DFT results

We ran r2SCAN meta-GGA on a P-for-C substitution (next to 3 Hf and 3 Ti) in C2Hf2NTi (P3m1, trigonal) (substitution level 1/8) and found that its substitution energy is 1.1 eV.

We ran OFR2 on magnesium aluminum tin oxide (MgAl2SnO6) (R3, rhombohedral) and found that its mean electron mass is 0.37 electron masses.

When a (110)-oriented intermetallic ZrCoNiZn surface (F-43m, cubic) (4.2 Å thick layer) is calculated with HSE06 hybrid DFT (remark: doubtful: it includes the strain energy of another functional's geometry), the surface energy is 1.7 J/m².

When a Te-for-I substitution (site 2 of 3) in GeI2 (R-3m, rhombohedral) (Te doping level: 16.7%) is calculated with DD-r2SCANH (remark: doubtful: the moment doesn't fit the electron count, so bands are partly filled on this k-mesh), the theoretical widest gap near the Fermi level is 1.244 eV, the theoretical gap between filled and empty levels is 0.000 eV, the net spin moment of the cell is 0.625 μB and the largest spin moment on one atom is 0.235 μB. Measurements on undoped GeI2 (P-3m1) find a band gap of 2.59 eV (optical measurement).

We ran GGA-PBEsol on neutral antisite Tl on the Ba sublattice in barium thallium niobium oxide (Ba2TlNbO6) (R-3, rhombohedral) (supercell of 30 atoms) (remark: doubtful: the moment doesn't fit the electron count, so bands are partly filled on this k-mesh) and found that its net spin moment of the cell is 0.875 μB and its largest spin moment on one atom is 0.185 μB.

We ran PET-OMAD-S (machine-learned potential) on BeSeTe3Zn3 (Cm, monoclinic) and found that its energy of formation is -0.4 eV per atom.

When beryllium mercury zinc sulfide (BeHgZn2S4) (R3m, rhombohedral) is calculated with MACE-MPA-0 (machine-learned potential) (remark: without LO-TO splitting), the top optical phonon is 518 cm⁻¹.

When a (001) film of La5P4As (about 11 Å thick ({110} on the underlying cubic axes), with Ce for the outermost La) is calculated with HSE06 hybrid DFT, the density of states within about 0.2 eV of the Fermi level is 0.225 states/eV per atom, the spin polarisation near the Fermi level is 13.01 % and the largest spin moment on one atom is 0.978 μB.

When an Au-for-Ru substitution (site 1 of 2) in intermetallic Hf5Ru3 (P4/mmm, tetragonal) (substitution level 1/12) is calculated with r2SCAN+SOC (remark: doubtful: it includes the strain energy of another functional's geometry), the substitution energy is 0.6 eV.

We ran evGW@r2SCAN on phenacite-type Li2O4W (remark: doubtful: the k-mesh, or the interpolation on it, may be too coarse) and found that its theoretical band gap is 9.3 eV. As measured, it has an optical gap of 3.5 eV (indirect allowed Tauc fit, UV-Vis Kubelka-Munk Tauc plot).

We ran r2SCAN meta-GGA on a neutral In-on-Sb antisite (site 1 of 3) in In4AsSb3 (P3m1) (32-atom cell) and found that its density of states within about 0.4 eV of the Fermi level is 0.165 states/eV per atom.

When a (110) slab of magnesium scandium manganese sulfide (Mg2Sc2MnS6) (~10 Å thick, indexed on the ordered crystal's axes, outermost S replaced by Te) is calculated with HISS, the net moment is 0.5 μB per atom.

We ran GGA-PBEsol on intermetallic Ti4W (P21/m, monoclinic) and found that its volume is 16 Å³ per atom.

We ran GGA-PBEsol on a (110)-oriented Br4Cl2ReTl2 surface (C2/m, monoclinic) (5.7 Å thick layer) (remark: not the ground state) and found that its largest spin moment on one atom is 1.862 μB.

We ran PET-MAD-S 1.6 (machine-learned potential) on a neutral Bi-site vacancy in intermetallic Li2MgCdBi2 (P-4m2, tetragonal) (relative to the pure elements, supercell of 24 atoms) and found that its defect formation energy is 2.8 eV.

We ran GGA-PBEsol on strontium oxide (Sr5O4) (I4/m, tetragonal) (remark: without LO-TO splitting) and found that its top optical phonon is 333 cm⁻¹.